compound & space group & case & functional & remark & result & lab value \\
\hline
Ge3Si7 & R3m & - & Tersoff (force field) & - & lowest Γ-point phonon frequency excluding acoustic modes (imaginary reported as negative) 69.00 1/cm & - \\
V2InO4 & Fd-3m & - & PBEsol & not the ground state & magnetic moment per atom 0.65 Bohr magnetons per atom & - \\
tetragonal Al1 Bi2 Ga1 & No. 115 & - & PBE & doubtful & C44 19.30 GPa; ν_H 0.313; v_L (polycrystal) 3.020 km s⁻¹; isotropic aggregate V_S 1.575 km s⁻¹; Debye temperature (elastic) 162.8 K & - \\
hexagonal S4 Sn1 W1 & No. 187 & - & r²SCAN & doubtful: it includes the strain energy of another functional's geometry & formation enthalpy -0.45 eV per atom & - \\
hexagonal diamond elemental silicon & No. 194 & +3% biaxial strain parallel to (0001) & GW (G0W0@LDA) & - & theoretical band gap 0.93 eV & unstrained Si (4-layer polytype, P63/mmc): band gap 1.2 eV (optical transmission) \\
wurtzite aluminium antimonide & - & - & MACE-MPA-0 (machine-learned potential) & without LO-TO splitting & maximum zone-center phonon frequency (no LO-TO splitting) 278 1/cm & AlSb (F-43m): highest zone-centre phonon 319 cm⁻¹ (infrared reststrahlen reflectivity) \\
orthorhombic Co1 Fe4 Ni2 Pd1 & No. 38 & +3% biaxial strain parallel to (001) & PBEsol & - & lattice parameter a 4.260 angstrom; lattice parameter b 5.221 angstrom; unit-cell parameter c 8.542 angstrom; crystal density 8.847 g/cm^3; avg. NN distance r_NN 2.474 angstrom; shortest Fe–neighbor distance in the first coordination shell 2.465 angstrom & - \\
trigonal S1 Se3 W2 & No. 156 & - & PBE & doubtful: it includes the strain energy of another functional's geometry & formation enthalpy -0.60 eV per atom & - \\
trigonal Ge2 Se1 Sn1 Te2 & No. 156 & under +1.8% shear between [0001] and [1-100] & PBE & - & theoretical minimum direct energy gap 0.501 eV & - \\
monoclinic C1 Mo2 N3 Nb2 & No. 10 & +1% [010] uniaxial strain & SevenNet-0 (machine-learned potential) & - & volume 10.8 Å3/atom & - \\
monoclinic Mo1 O5 Sn1 & No. 11 & +0.8% biaxial strain parallel to (001) & rev-vdW-DF2 & - & theoretical minimum direct energy gap 2.604 eV & - \\
trigonal Cu7 Ge1 Si1 & No. 156 & - & PBEsol & - & density of electronic states g(E) within roughly 0.2 eV on either side of the Fermi level 0.250 states/eV per atom & - \\
TiMo & Cmmm & - & SevenNet-0 (machine-learned potential) & - & bulk modulus K 176 GPa & - \\
monoclinic Bi2 O4 Rb1 Tl1 & No. 5 & - & PBE & - & crystal density 6.912 g/cm^3; avg. NN distance r_NN 2.285 angstrom; lattice parameter a 7.869 angstrom; lattice parameter b 9.734 angstrom; unit-cell parameter c 5.958 angstrom; lattice parameter β (conventional cell) 125.6 degrees & - \\
orthorhombic cadmium germanium diarsenide & No. 39 & - & r²SCAN & - & formation enthalpy -0.12 eV per atom & CdGeAs2 (I-42d): formation enthalpy -64.8 kJ/mol \\
cubic Ag3 Sn1 & No. 221 & lattice parameters set to Pt3Sn values & PBE & - & avg. NN distance r_NN 2.871 angstrom; ⟨d⟩ from the Ag site to its 12 NNs 2.871 angstrom & - \\
orthorhombic nickel monogermanide & No. 62 & +0.8% biaxial strain parallel to (010) & PBE & - & volume 13.8 Å3/atom & unstrained NiGe (Pnma): volume 13.40 Å³/atom (diffraction) \\
ScInN2 & P4/mmm & - & r²SCAN & - & conduction-band effective mass 0.13 m_0 & - \\
LuVHg & I4mm & - & PET-OMat-S (machine-learned potential) & not the ground state & bulk modulus K 73 GPa & - \\
hexagonal Ge2 Ni1 Pd2 Ru1 & No. 187 & - & optB86b-vdW & - & density of electronic states g(E) within roughly 0.2 eV on either side of the Fermi level 0.557 states/eV per atom & - \\
rhombohedral S2 Sn1 Zn1 & No. 160 & - & rev-vdW-DF2 & - & bulk modulus K 27 GPa & - \\
S2 Se2 Sn1 Ti1 & - & ultrathin sheet, lattice parameters set to SnGeS2Se2 values & LDA & doubtful & WF 6.18 eV & - \\
hexagonal P2 Te1 & No. 194 & - & PBE & - & crystal density 3.986 g/cm^3; avg. NN distance r_NN 2.342 angstrom; lattice parameter a 4.189 angstrom; unit-cell parameter c 10.39 angstrom; ⟨d⟩ from the Te site to its 6 NNs 2.879 angstrom & - \\
orthorhombic Cd3 Hg1 S2 Se2 & No. 25 & - & MACE-MPA-0 (machine-learned potential) & - & volume 28.4 Å3/atom & - \\
bcc gold & - & - & SevenNet-0 (machine-learned potential) & - & C11 114.0 GPa; C12 131.5 GPa; C44 22.11 GPa & - \\
orthorhombic Hf2 N3 V1 & No. 71 & non-spin-polarized & PBEsol & - & volume 10.6 Å3/atom & - \\
rhombohedral Co3 Ir1 Si4 & No. 146 & under +3% shear between [0001] and [1-100] & rSCAN & - & theoretical band gap 0.00 eV & - \\
SnAl2SiO6 & R3 & - & PBEsol & - & volume 9.9 Å3/atom & - \\
CdI2-type hafnium(IV) selenide & - & - & rev-vdW-DF2 & - & harmonic mean of the directional hole effective masses 0.253 m_0 & - \\
orthorhombic Ga4 Pt1 & No. 69 & - & LDA & doubtful: it relaxed to a cell whose proportions differ from the given one's by over 8% & formation enthalpy -0.30 eV per atom & - \\
monoclinic Cd2 Mg1 S4 Zn1 & No. 6 & +2.4% biaxial strain parallel to (001) & PBEsol & - & harmonic mean of the directional hole effective masses 0.449 m_0; E_strain 7.321 meV atom⁻¹; average in-plane normal stress (+ tensile, − compressive) 2.153 GPa & - \\
orthorhombic Al3 As2 P1 & No. 44 & at 6 GPa & PBEsol & without LO-TO splitting & maximum zone-center phonon frequency (no LO-TO splitting) 457 1/cm & - \\